Computed values

Mg3 S1 Te4 Zn2 (Cm, No. 8) (in the unit cell of Cd3Zn2STe4) was studied in hybrid DFT (HSE06), where its theoretical smallest direct gap equals 2.453 eV.

C3 Si5 (R3m, No. 160) (uniaxial strain ∥ [0001]: -1%) was studied in hybrid DFT (HSE06), where its volume equals 12.2 Å³/atom.

H6 Ir1 K2 Na1 (Fm-3m, No. 225) (+0.8% (110) biaxial strain) was studied in DFT (r2SCAN), where its energy relative to the unstrained cell equals 0.372 meV/atom and its mean in-plane stress, positive in tension equals 0.568 GPa.

Within DFT (r2SCAN), AuBr (I41/amd) (remark: doubtful) is found to have an electron effective mass of 0.81 m_e.

Sc3CoPd2Ag3Zn3 (Imm2) was studied in PET-OMat-S (machine-learned potential), where its transverse speed of sound in a polycrystal equals 1.450 km/s and its elastic Debye temperature equals 192.1 K.

NaLiTa2S4 (P-3m1) (-0.5% biaxial strain in the (0001) plane) was studied in PET-OMAD-S (machine-learned potential), where its energy relative to the unstrained cell equals 0.577 meV/atom and its mean in-plane stress, positive in tension equals -1.134 GPa.

Within DFT-PBEsol, BaO (barium oxide) (P6_3/m, No. 176) (remark: without LO-TO splitting) is found to have a highest zone-center phonon of 402 cm-1. Experimentally, BaO (Fm-3m) has a highest zone-centre phonon of 146 cm⁻¹ (infrared TO mode).

Within DFT-PBEsol, Au2TiAl (P4/mmm) is found to have a resistivity times mean free path, ρλ (mean over directions) of 9.132 10⁻¹⁶ Ω m², a resistivity times mean free path, ρλ (in the basal plane) of 7.999 10⁻¹⁶ Ω m² and a resistivity times mean free path, ρλ (along c) of 12.74 10⁻¹⁶ Ω m².

Cu4 In1 Sc1 (F-43m, No. 216) was studied in WC, where its density of states within about 0.2 eV of the Fermi level equals 0.114 states/eV per atom.

γ-triphosphorus pentanitride (uniaxial strain ∥ [100]: -1%) was studied in DD-r2SCANH, where its theoretical smallest direct gap equals 5.560 eV.

AlB3N4 (P-4m2) (+3% uniaxial strain along [110]) was studied in DFT-PBEsol, where its volume equals 7.0 Å³/atom.

Within DFT (LDA), Cu1 Rh2 Ru1 Zr8 (I4/mmm, No. 139) is found to have a formation energy of -0.42 eV/atom.

Within SevenNet-l3i5 (machine-learned potential), Ag1 Pd8 (I4/mmm, No. 139) is found to have a volume of 15.8 Å³/atom.

Within DFT (LDA), TaNi2Cu (Pmmm) (on the lattice of TaPt2Cu) is found to have a density of states within about 0.2 eV of the Fermi level of 0.877 states/eV per atom and a mean Fermi velocity of 3.181 10⁵ m/s.

Mg1 O5 Zn4 (C2/m, No. 12) was studied in DFT-PBEsol, where its shear modulus (Hill average) equals 76.46 GPa, its Young's modulus (Hill average) equals 201.0 GPa, its Poisson's ratio (Hill average) equals 0.314, its longitudinal speed of sound in a polycrystal equals 6.690 km/s and its transverse speed of sound in a polycrystal equals 3.482 km/s.

Within DFT (r2SCAN), Co1 Ni1 Se2 (R-3m, No. 166) is found to have a volume of 18.1 Å³/atom.